Ba2US6 (P42/nmc): calculated and measured properties

Volume. Calculations give 25.92 Å³/atom with r²SCAN+rVV10, 26.24 Å³/atom with DFT (PBE) and 26.43 Å³/atom with r2SCAN meta-GGA. In the lab it is 25.62 Å³/atom (100 K, diffraction).